Formula & Space group & Case & Theory & Remark & Result & experiment \\
\hline
CdZnSn$_2$O$_6$ & R3 & - & PBEsol & - & lattice constant a 5.409 angstrom; c-axis lattice parameter 14.39 angstrom & - \\
columbite-type tin dioxide & - & (001) surface plane, 13.1-Å-thick slab & PBEsol & - & electron affinity 6.75 eV & SnO2 (P42/mnm): electron affinity = 4.8 eV \\
B2 TiRu & Pm-3m & (110) surface, 10.8 Å film & PET-OMat-S (machine-learned potential) & - & E$_{surf}$ 2.52 J/m² & - \\
indium nitride & - & slab model of the (110) surface, ca. 8 Å thick, outermost indium exchanged for scandium & PBEsol & - & ionization potential 3.65 eV & - \\
orthorhombic ZnGeN2 & Pna21 & (100) surface, 13.8 Å film & PBE+D3 & - & theoretical VBM–CBM gap 1.08 eV & bulk ZnGeN2 (Pna21): band gap = 3.42 eV (powder) \\
In$_2$AlN$_3$ & Cmc2$_1$ & neutral aluminum vacancy (V$_{\mathrm{Al}}$), vs. pure elements, 24 atoms/cell & PBE & - & ΔE$_f$ 8.62 eV & - \\
TiRuIrAl & P4mm & - & r2SCAN & - & volume 14.0 Å³/atom & - \\
MoAlGe & P3212 & - & PBEsol & - & volume 14.8 Å³/atom & - \\
MgZnSe$_2$ & P3m1 & (11$\bar{2}$0) surface plane, 6.2-Å-thick slab & PBE & - & average nearest-neighbor distance ⟨d$_{NN}$⟩ 2.463 angstrom; vertical distance between the film's topmost and bottommost nuclei 4.513 angstrom; minimum atomic pair distance r$_{min}$ 2.396 angstrom & - \\
nickel & - & neutral nitrogen interstitial defect (N$_{\mathrm{i}}$), vs. pure elements, 27 atoms/cell & SevenNet-l3i5 (machine-learned potential) & - & ΔE$_f$ 0.67 eV & - \\
ZrW$_2$TiC$_4$ & C2/m & - & PBE & - & theoretical VBM–CBM gap 0.00 eV & - \\
TaNb$_3$Se$_8$ & P2/m & - & r2SCAN & - & lattice constant a 5.886 angstrom; unit-cell parameter b 3.490 angstrom; c-axis lattice parameter 13.12 angstrom & - \\
Ta$_8$CoNi$_3$ & P422 & - & PBE & - & average DOS within approximately ±0.4 eV of the Fermi level 0.932 states/eV per atom; mixing energy relative to Ta$_2$Co and Ta$_2$Ni in the I4/mcm structure -1.214 meV/atom & - \\
PtPdTe4 & C2/m & - & PET-MAD-S 1.6 (machine-learned potential) & without LO-TO splitting & ω$_{max}$(Γ) 174 cm⁻¹ & - \\
SrMn2As2 & P-3m1 & (11-20) surface, 7.9 Å film & SevenNet-0 (machine-learned potential) & not the ground state & E$_{surf}$ 0.65 J/m² & - \\
Si$_5$C$_3$Ge$_2$ & Cm & - & MACE-MPA-0 (machine-learned potential) & - & bulk modulus 130 GPa & - \\
alpha-germanium telluride & - & (11$\bar{2}$0) surface plane, 4.2-Å-thick slab & PET-MAD-S 1.6 (machine-learned potential) & - & E$_{surf}$ 0.21 J/m² & - \\
A15 Nb3Pb & Pm-3n & - & PBE & - & volume 19.3 Å³/atom & volume = 18.96 Å³/atom (diffraction) \\
AlGaSb$_2$ & P$\bar{4}$m2 & - & PBE & - & bulk modulus 48 GPa & - \\
manganese disulfide & Pa$\bar{3}$ & (001) surface plane, 10.9-Å-thick slab & PBEsol & - & average DOS within approximately ±0.2 eV of the Fermi level 0.767 states/eV per atom; spin polarization around the Fermi energy -54.37 %; largest atomic spin magnetic moment 2.762 μ_B & - \\
CoPdNi & P3m1 & (11$\bar{2}$0) surface plane, 7.8-Å-thick slab & vdW-DF2 & - & electron work function 4.53 eV & - \\
FeNi$_2$B$_3$ & C2/m & - & r2SCAN & - & net magnetization 0.23 μB/atom & - \\
HfWO$_4$ & Cmmm & - & PBEsol & - & average DOS within approximately ±0.2 eV of the Fermi level 0.704 states/eV per atom; modulus of rigidity (Hill average) 80.28 GPa; modulus of elasticity (Hill average) 217.7 GPa; Hill-averaged Poisson ratio 0.356; polycrystalline longitudinal elastic wave velocity v$_l$ 6.001 km/s; isotropic aggregate V$_S$ 2.840 km/s & - \\
InGaS$_2$ & P3m1 & two-dimensional (2D) nanosheet, 1 layer thick & r2SCAN & doubtful & ionization potential 6.83 eV & - \\